Calculated properties

formula  symmetry  system  theory  remark  result  observed
SrCuO2  Cmcm, #63  at 5 GPa  HSE06  without LO-TO splitting  highest optical phonon frequency at Γ 600 cm⁻¹  SrCuO2 (Cmcm) at ambient pressure: highest zone-centre phonon 580 cm⁻¹ (single crystal, polarized far-infrared reflectivity fit)
Hf2ZrWN4  Pmm2, #25  -  r²SCAN+SOC  -  average DOS within approximately ±0.2 eV of the Fermi level 0.346 states/eV per atom  -